Formula  Space group  experiment  Method  Bulk modulus [GPa]
Ni₃PtSb₈  P2/m  -  r2SCAN meta-GGA  99
VPd  P4/mmm  -  DFT (PBEsol)  223
Zr₃C₂  C2/m  -  r2SCAN meta-GGA  170
Cu2IrO6  Pnnm  -  r2SCAN meta-GGA  116
TiVGeC  P3̄m1  -  r2SCAN meta-GGA  183
LaNi4Bi12  Im-3  -  r2SCAN+rVV10  72
Sr₈Cu₃In₄N₅  Immm  -  r2SCAN meta-GGA  53
V₂Fe₃Pt₃  Pmmm  -  r2SCAN meta-GGA  190
VP₂O₇  C2/c  -  r2SCAN+U  33
ZrPtGe  Pnma  -  r2SCAN meta-GGA  183
Ag2SnCl6  R-3  -  r2SCAN+rVV10  20
Na₂CuF₄  P2₁/c  bulk modulus 46.1 GPa (neutron powder diffraction to 5 GPa)  r2SCAN+U+rVV10  60